Computed values

crystal  space group  system  theory  remark  result  experimental value
Al2Ga3N7Y2  R3m  -  DFT-PBEsol  -  harmonic mean of the directional hole effective masses 0.682 m0  -
Ge2O6Ti  C2  -  SevenNet-l3i5 (machine-learned potential)  -  V/N 16.3 Å3/atom  -
bct tin  I4/mmm  under biaxial strain of +2.4% in the (110) plane  GFN1-xTB (tight binding)  doubtful: it relaxed to a cell whose proportions differ from the given one's by over 8%  V/N 20.3 Å3/atom  unstrained Sn (I4/mmm): volume 29.51 Å³/atom (diffraction)
Cd2MgS2Se2Zn  Fmm2  under uniaxial strain of -1.6% in the [010] direction  DFT-PBE  -  maximum first-shell Se–neighbour separation r_max 2.655 angstrom; mean strain normal to the load axis 0.539 %  -
AsCrFe  P-62m  -  DFT-r2SCAN  not the ground state; doubtful: it includes the strain energy of another functional's geometry  formation energy from the elements -0.01 eV atom⁻¹  -
ordered In0.5Ga0.5Se  -  atomically thin sheet, both in-plane lattice constants changed by +1.5%  DFT-r2SCAN  doubtful  ionization potential 6.17 eV  -
NiPdTe4  P2/m  shear strain of +2.25% between the [010] and [100] directions  DFT-PBE  -  density of electronic states g(E) within roughly 0.2 eV on either side of the Fermi level 0.484 states/eV per atom  -
NiO  R-3m  -2% uniaxial strain along [11-20]  DFT-PBEsol  -  mean strain normal to the load axis 0.754 %  -
Cu2Al3  P-3m1  -  DFT-PBE  without LO-TO splitting  highest optical phonon frequency at Γ 341 1/cm  -
AlBiO3  R3m  under uniaxial strain of +1.5% in the [11-20] direction  DFT-PBE  -  V/N 11.6 Å3/atom  -
NbAl2  P6222  -  DFT-PBEsol  -  mass density 4.898 g/cm^3; average distance from each atom to its closest neighbor 2.715 angstrom; lattice parameter a 4.978 angstrom; c 6.961 angstrom; ⟨d_NN⟩ (Nb site, 10-fold coordination) 2.810 angstrom  -
SSeW  R3m  -  optB88-vdW  -  V/N 19.7 Å3/atom  -